Calculated properties

* half-Heusler YPdBi (F-43m, #216): HSE06 calculated VBM–CBM gap 0.31 eV; vs measured: band gap 0.1 eV (4.6 K, scanning tunnelling spectroscopy)
* KGeSiH (P-3m1, #164): HSE06 calculated VBM–CBM gap 2.22 eV